formula, space group, case, method, remark, calculated band gap [eV], experimental value
monoclinic Bi2Ga2SeS, #10, "(2,2) superlattice", rev-vdW-DF2, doubtful: the gap is so narrow that the bands may be crossed or inverted, 0.09, -
epsilon-Cu3Sn, Pmmn, -, LDA, -, 0.00, "Cu3Sn (phase not stated): band gap 0 eV (a metal, no gap)"
Po2Bi2S, -, "freestanding sheet, 180°-twisted bilayer, Po-on-Po stacking", LDA (VWN), -, 0.37, -
cubic ZnSc3N, #221, -, HSE06, -, 0.00, -
monoclinic BiRh2SbS2, #4, "(2,2) superlattice", rSCAN, -, 0.75, -
orthorhombic CuBaAs, #63, -, HSE06, -, 0.42, -
tetragonal KLaF4, #123, -, MS1, -, 7.29, -
TmPdSb, F-43m, -, HSE12, "doubtful: the run may have ended in a false, metastable or unconverged electronic or spin state", 0.00, "band gap 0.09 eV (single crystal, Arrhenius fit of resistivity)"
orthorhombic CoScC2, #38, -, PBEsol, -, 0.00, -
YGe2, I41/amd, -, HSE12s, -, 0.00, "band gap 0 eV (Cc (tetragonal), a metal, no gap)"
orthorhombic AgTi2Zr2, #67, "(2,2) superlattice", HSE06, -, 0.00, -
trigonal Cu2LaLiP2, #164, -, HSE06, -, 0.00, -
wurtzite CdTe, -, -, HSE06, -, 1.55, "CdTe (P63mc): band gap 1.47 eV (film, UV-Vis absorption)"
monoclinic Bi4CuFe3Te4, #6, -, HISS, not the ground state, 0.00, -
orthorhombic FePrSi2, #63, -, PBEsol, -, 0.00, -
Ca6SiGeO2, P4/mmm, 2 + 2 superlattice, HSE03, "doubtful: differences from other cells or methods may come from unequal k-meshes, smearings or other settings", 0.36, "Ca6SiGeO2 (alloy, Pnma): band gap 0.84 eV (diffuse reflectance)"
monoclinic Cu2RbCsSSe, #8, "(2,2) superlattice", HSE06, -, 2.78, -
tetragonal CdTi, #129, -, LDA, -, 0.00, -
trigonal BiSnTl, #156, -, HSE06, -, 0.00, -
monoclinic SnPt2GeO2, #7, "(1,1) superlattice", DD-RSH-CAM, -, 1.23, -
3R-TaS2, R3m, -, HSE06+D3(BJ), -, 0.00, -
hexagonal RuAlMo4N2, #187, "(1,1) superlattice", r2SCAN, -, 0.00, -
SrAgAu4, P-6m2, -, HSE06, -, 0.00, -
tetragonal MoCoTa, #115, "(2,2) superlattice", HISS, -, 0.00, -
ZrNbC, P3m1, 1 + 1 superlattice, PBEsol+DMFT, -, 0.00, -
orthorhombic FeMnWMoV4, #25, "(1,1) superlattice", HSE06, -, 0.00, -
CsKNb2N4, F-43m, -, DD-RSH-CAM, -, 2.91, -
orthorhombic CoPt2Mo, #63, -, PBEsol+DMFT, -, 0.00, -
trigonal Ga2Cu2ZrHf, #164, "(1,1) superlattice", PBEsol, -, 0.00, -
In4TeS, C2/m, 2 + 2 superlattice, HSE06, -, 0.00, -
orthorhombic B2SbP, #26, -, MGGAC, -, 0.82, -
rhombohedral AlInSe3, #160, -, HSE06+D3(BJ), -, 1.85, -